Calculations on CrZnSSe (#8) with DFT-PBE (remark: not the ground state) yield a formation energy of -0.47 eV per atom.
Calculations on FePS3 (C2/m) (+0.75% biaxial strain in the (001) plane) with rVV10 yield a largest spin moment on one atom of 3.316 μB, an energy relative to the unstrained cell of 1.017 meV/atom and a mean in-plane stress, positive in tension of 1.056 GPa. As measured, unstrained FePS3 (monoclinic layered, C2/m) has an ordered moment of 4.52 μB (single crystal, for Fe, 2 K, single-crystal neutron diffraction).
With DFT-PBE, we obtain for GeCr2O4 (#227) (remark: not the ground state; doubtful) a largest spin moment on one atom of 2.454 μB.
Calculations on SnGe4Si7 (#8) with DFT-r2SCAN yield a volume of 22.0 Å³ per atom.
With DFT-PBE, we obtain for Li6CSe (#187) (pressurized to 6 GPa) a computed band gap of 0.00 eV.
With DFT-PBEsol, we obtain for ZrTiN2 (R-3m) (+1.6% biaxial strain in the (0001) plane) a strain normal to the (0001) plane of -1.291 %.
Calculations on Zn2SSe (P3m1) with DFT-PBEsol yield a computed band gap of 1.40 eV.
Calculations on grattarolaite (Fe3PO7) with DFT-PBEsol (remark: not the ground state) yield a largest spin moment on one atom of 3.695 μB. In the lab, it shows an ordered moment of 4.14 μB (rhombohedral, for Fe, neutron powder diffraction).